DFT results

According to MACE-MPA-0 (machine-learned potential), Ba2ZrTe4 [I4/mmm, tetragonal] has an E_form of -1.36 eV/atom.
According to PET-OMat-S (machine-learned potential), 3C-SiC [F-43m] (+0.5% biaxial strain in the (001) plane) has a V/N of 10.5 Å3/atom. In experiments on unstrained SiC (F-43m), the volume is 10.35 Å³/atom (diffraction).
According to DFT (r2SCAN), TiSiO4 [Cmmm] (+3% biaxial strain in the (001) plane, other dimensions held) has a calculated energy band gap of 1.67 eV.
At the DFT (PBEsol) level, In3GaNAs3 [Pmm2, orthorhombic] shows a V/N of 23.1 Å3/atom.
At the PBE+D3(BJ) level, Ga6SeS5 [Cm] (+2% biaxial strain in the (100) plane) shows a calculated lowest direct band-gap energy E_dir of 1.145 eV.
According to DFT (r2SCAN), PbF2 [P4_12_12, tetragonal] has a V/N of 17.6 Å3/atom. In the lab, PbF2 (Fm-3m) shows a volume of 17.38 Å³/atom (diffraction).
At the r2SCAN+D3(BJ) level, wurtzite ZnS [P6_3mc, hexagonal] shows a calculated energy band gap of 2.63 eV. Measurements on it find a band gap of 3.91 eV (2H, 2 K, gap at Gamma).
According to DFT (PBEsol), HfZr3N4 [C2/m] has a V/N of 11.7 Å3/atom.